DFT results

Task: estimate the HSE06 result for CdAlSbO [Cm].
Answer: calculated band gap 0.00 eV

Q: What does rev-vdW-DF2 give for LaRh₃Al₂ [No. 191]?
A: The calculated band gap is 0.00 eV.

Q: What does HSE06 give for TaPd₃ [No. 59]?
A: The calculated band gap is 0.00 eV.

Task: estimate the HSE06 result for Rb₂SrCd₂S₄ [No. 12] (-1% biaxial strain parallel to (001)).
Answer: calculated band gap 2.82 eV

Task: estimate the rMS-RPBEl result for SrZnO₂ (strontium zinc oxide) [No. 62] (pressurized to 12 GPa).
Answer: calculated band gap 2.43 eV
Measurements on SrZnO2 (Pnma) find a band gap of 3.95 eV (nanostructure, optical absorption edge).

Q: What does LDA give for MgLu2HfO6 [R-3] (on the lattice of MgLa2HfO6)?
A: The calculated band gap is 3.58 eV.

Q: What does MS2 give for ScRhS [No. 216]?
A: The calculated band gap is 0.00 eV.

Q: What does optB88-vdW give for Nb₂IrPt₅ [No. 139]?
A: The calculated band gap is 0.00 eV.

Q: What does HISS give for Ge₆SSeTe₄ [No. 156]?
A: The calculated band gap is 0.90 eV.

Q: What does HISS give for CaO₂ (calcium peroxide) [No. 71]?
A: The calculated band gap is 5.44 eV.

Q: What does mBEEF give for MnFe₂ [No. 63] (-1.2% biaxial strain parallel to (100))?
A: The calculated band gap is 0.00 eV.

Task: estimate the HISS+SOC result for HfNi₄Cu [No. 216] (with the lattice vectors of TaNi₄Cu).
Answer: calculated band gap 0.00 eV